DFT results

DFT (PBEsol) predicts that ordered Si₀.₅Sn₀.₂₅Ge₀.₂₅ [C2/m] (remark: doubtful: a label or description may not fit the structure that was computed) has an average volume per atom of 26.3 Å³ per atom.
rev-vdW-DF2 predicts that ordered ReSe₁.₅Te₀.₅ [P6̄m2] has a density of states N(E) averaged over approximately EF ± 0.4 eV of 0.910 states/eV per atom, a spin polarization near the Fermi level of 7.80 % and a maximum local spin moment of 0.403 Bohr magnetons.
SevenNet-l3i5 (machine-learned potential) predicts that CuTiF6 [I4/m] (remark: without LO-TO splitting) has a maximum zone-center phonon frequency (no LO-TO splitting) of 641 1/cm.
DFT (PBEsol) gives La₄Co₄AlGa [C2] (at the lattice parameters of La₄Ru₄AlGa) a mean NN distance of 2.654 Å and an average distance from the Co site to its first coordination shell of 2.813 Å.
DFT (r2SCAN) gives V₂MnPd₉ [P4/mmm] (at the lattice parameters of Nb₂MnPd₉) a bulk modulus K of 140 GPa.
vdW-DF3-opt2 gives HfScIr₂ [P4₂/mmc] (under uniaxial strain of +2.4% in the [100] direction) a calculated band gap Eg of 0.00 eV.
WC predicts that InY₂Al₄N₇ [R3m] has a calculated minimum direct band gap of 1.468 eV.
evGW0@r²SCAN predicts that AgCNS [C2/c] (under uniaxial strain of -3% in the [100] direction) has a calculated band gap Eg of 3.97 eV. When AgCNS (C2/c) is measured, the band gap is 3.4 eV (powder, nanostructure, diffuse reflectance).
DFT (r2SCAN) predicts that ZnPb₄Se₅ [R3̄m] has a formation energy of -0.61 eV atom⁻¹.
TASK gives Sc₃SbIn₂F₁₄ [Imm2] (P = 20 GPa) a CBM effective mass of 2.65 m_e.
DFT (PBEsol) predicts that UPtSn [P-62m] has a formation energy of -0.40 eV atom⁻¹.
optB88-vdW predicts that NbW₃Se₇Te [P3m1] (under uniaxial strain of +3% in the [11̄00] direction) has a density of states N(E) averaged over approximately EF ± 0.4 eV of 0.246 states/eV per atom.